Compound	Space group	System	Functional	Theoretical E_gap [eV]	experimental value
GaAlN2	P4/mmm	(110) surface, 14.5 Å film	PBE0@PBE	2.67	-
Na2ZnHfO4	No. 12	-	HSE06@PBE	4.76	-
CsLiTeO4	No. 82	-	DFT (PBE)	2.85	-
tantalum disulfide	No. 166	2D slab, thickness of 2 layers	optB88-vdW	0.00	-
Zn3SSeTe	No. 156	-	HSE06 hybrid DFT	1.31	-
GeBi2Te4	No. 160	-	rev-vdW-DF2	0.30	GeBi2Te4 (R-3m): band gap 0.2 eV
ordered GaP0.5As0.5 (11-20)	No. 156	5.9 Å thick film	HSE06@PBE	1.52	bulk GaP0.5As0.5 (alloy, F-43m): band gap 2.0 eV (300 K)
BaCO3	Pnma	(001) surface, 13.3 Å film	HSE06@PBE	4.94	-
HgMgSeTe (11-20)	No. 160	9.0 Å thick film	PBE+D3(BJ)	1.64	-
bismuth sulfide	No. 166	2D slab, thickness of 3 layers	DFT-LDA	0.63	bulk Bi2S3 (orthorhombic, Pnma): band gap 1.25 eV
KAgCu6O4	R-3m	-	HSEsol	2.35	-
violarite (FeNi2S4)	No. 227	-	DFT (PBEsol)	0.00	-
MgZnAsCl	No. 156	2D slab, thickness of 2 layers	DFT-LDA	0.00	-
fcc gold (111)	-	7.2 Å thick film	DFT-LDA	0.00	bulk Au (Fm-3m): band gap 0 eV (a metal, no gap)
GaAl2P3 (11-20)	No. 156	3.9 Å thick film	DFT (PBEsol)	2.04	-
CoPd	-	(11-20)-cut slab, film thickness ~8 Å	DFT (PBE)	0.00	-
InAl2P2As	No. 44	-	DFT (PBE)	1.28	-
Ta2NbVO10	No. 6	-	HSEsol	2.76	-
InBP2	R3m	(11-20) surface, 3.7 Å film	DFT (PBEsol)	1.14	-
Si3AsP2	-	2D slab	DFT (PBEsol)	1.48	-
PbS	-	sheet	HSE06 hybrid DFT	2.81	-
beta-gallium oxide (100)	No. 12	17.9 Å thick film	HSE06@PBE	3.96	bulk Ga2O3 (β, C2/m): optical gap 4.7 eV (single crystal, (100) face, UV transmission)
GaAl2N3 (010)	No. 44	18.7 Å thick film	PBE+D3(BJ)	2.41	GaAl2N3 (alloy, P63mc): band gap 4.87 eV (film, optical transmittance and reflectance)
ordered ZnSe0.5S0.5	No. 115	-	DFT (PBEsol)	1.55	-